LuNi2B2C (space group I4/mmm) by PBE+SOC → electronic density of states near the Fermi level (within about 0.2 eV) 0.486 states/eV per atom
InAlP2 (space group R-3m) by GGA-PBEsol → electronic density of states near the Fermi level (within about 0.2 eV) 0.471 states/eV per atom, avg. Fermi velocity v_F 5.808 10⁵ m/s
Y3Ir2Ga2Sb2 (space group C2/m), [001] axis strained uniaxially by +0.5% by GGA-PBEsol → electronic density of states near the Fermi level (within about 0.2 eV) 0.463 states/eV per atom, strain energy per atom 0.227 meV/atom, σ_uniaxial (tensile > 0) 0.606 GPa
Ni (space group Fm-3m), +1.6% uniaxial strain along [001] by GGA-PBEsol → electronic density of states near the Fermi level (within about 0.2 eV) 1.658 states/eV per atom, avg. Fermi velocity v_F 2.831 10⁵ m/s, electron spin polarization in an energy window around E_F -79.62 %, largest single-site spin moment (m_max) 0.630 μ_B, strain energy per atom 1.440 meV/atom, σ_uniaxial (tensile > 0) 2.968 GPa [experimental value: unstrained Ni (Fm-3m): ordered moment = 0.6 μB (for Ni, reduced to saturation at 0 K)]
WVS4 (space group P-6m2) by PBE+D3(BJ) → electronic density of states near the Fermi level (within about 0.2 eV) 0.295 states/eV per atom, electron spin polarization in an energy window around E_F -38.46 %, largest single-site spin moment (m_max) 0.682 μ_B
MgGe2SnO5 (space group P3m1) by rev-vdW-DF2 (remark: doubtful) → electronic density of states near the Fermi level (within about 0.2 eV) 0.071 states/eV per atom
ScNbH2 (space group Pmmm), under biaxial strain of +2.4% in the (100) plane by GGA-PBEsol → electronic density of states near the Fermi level (within about 0.2 eV) 0.465 states/eV per atom
Pb2ZrTaO6 (space group P4/mmm), -2.25% biaxial strain in the (001) plane by DFT-LDA → electronic density of states near the Fermi level (within about 0.2 eV) 0.427 states/eV per atom
CsLaTi2Se6 (space group P-6m2) by DFT-LDA → electronic density of states near the Fermi level (within about 0.2 eV) 0.372 states/eV per atom
V2Ir3Cu3 (space group P-4m2), pressure: 15 GPa by GGA-PBE → electronic density of states near the Fermi level (within about 0.2 eV) 0.941 states/eV per atom
Pt3Se4Te2 (space group C2/m) by GGA-PBEsol → electronic density of states near the Fermi level (within about 0.2 eV) 0.293 states/eV per atom
SnGe (space group P63mc), [0001] axis strained uniaxially by -2.4% by r2SCAN meta-GGA → electronic density of states near the Fermi level (within about 0.2 eV) 0.024 states/eV per atom, strain energy per atom 6.182 meV/atom, σ_uniaxial (tensile > 0) -2.868 GPa